Q: What does SevenNet-l3i5 (machine-learned potential) give for rocksalt ScS (space group #225)?
A: The mean atomic volume is 18 Å³ per atom.
Experimentally, it has a volume of 17.23 Å³/atom (diffraction).

Q: What does GGA-PBEsol give for Nb₂AlC (space group #194) (lattice parameters set to Nb₂SC values)?
A: The mean nearest-neighbor separation is 2.283 Å and the ⟨dNN⟩ (Al site, 6-fold coordination) is 2.619 Å.

Q: What does GGA-PBE give for NaInO₂ (space group #194) (lattice parameters set to CuInO₂ values)?
A: The mh* (harmonic average over directions) is 3.140 mₑ.

Task: estimate the AM05 result for chalcopyrite-type LiPN₂ (uniaxial strain ∥ [100]: -1%).
Answer: mean atomic volume 9 Å³ per atom
Experimentally, unstrained LiPN2 (I-42d) has a volume of 9.31 Å³/atom (diffraction).